Simulation summary

formula & symmetry & case & method & E$_{f}$ [eV/atom] & measured \\
\hline
Fe$_{2}$SrKO$_{3}$F$_{3}$ & #51 & - & r²SCAN+U & -2.64 & - \\
FeKO$_{3}$ & #99 & - & DFT (r2SCAN) & -1.38 & - \\
RhIrO4 & P-421m & - & DFT (r2SCAN) & -0.97 & - \\
mercury titanate & #167 & - & DFT (r2SCAN) & -2.09 & - \\
TiBAsO$_{6}$ & #46 & - & hybrid DFT (HSE06) & -2.20 & - \\
ZnPdTeO6 & P312 & - & DFT (r2SCAN) & -0.99 & - \\
BaAg2SiSe4 & I222 & - & r²SCAN+rVV10 & -0.92 & - \\
PdFeTl$_{2}$Cl$_{6}$ & #139 & - & r²SCAN+U+rVV10 & -0.98 & - \\
rhodium vanadate & #2 & - & DFT (r2SCAN) & -1.82 & - \\
MnCoRhGe & F-43m & - & DFT (r2SCAN) & -0.42 & - \\
rubidium dititanate & #12 & - & r²SCAN+rVV10 & -2.95 & - \\
Mn$_{2}$Na$_{3}$Sb$_{3}$O$_{12}$ & #3 & - & r²SCAN+U & -1.81 & - \\
BaCu2P4 & Cmce & - & DFT (r2SCAN) & -0.55 & - \\
Co$_{4}$Na$_{7}$O$_{12}$ & #5 & - & DFT (r2SCAN) & -1.38 & - \\
Mo$_{2}$BaGe$_{2}$ & #139 & - & DFT (r2SCAN) & -0.18 & - \\
MnRbO$_{2}$ & #63 & - & r²SCAN+rVV10 & -1.95 & - \\
InCdAcO$_{4}$ & #14 & - & DFT (r2SCAN) & -2.21 & - \\
Ga$_{2}$Cu$_{5}$Y$_{12}$ & #44 & - & DFT (r2SCAN) & -0.26 & - \\
Ni$_{2}$SrO$_{2}$ & #141 & - & DFT (r2SCAN) & -1.43 & - \\
orthorhombic PtSi & Pnma & - & DFT (PBE) & -0.67 & formation enthalpy = -120 kJ/mol, or -0.62 eV/atom (298.15 K) \\
Hf$_{3}$KTe$_{6}$ & #148 & spin-restricted & r²SCAN+rVV10 & -1.04 & - \\
Tl$_{4}$RbF$_{5}$ & #139 & - & HSEsol & -1.86 & - \\
MoKCl$_{4}$ & #2 & - & r²SCAN+rVV10 & -1.62 & - \\
Ru$_{2}$Pr$_{5}$O$_{12}$ & #12 & - & DFT (r2SCAN) & -2.84 & - \\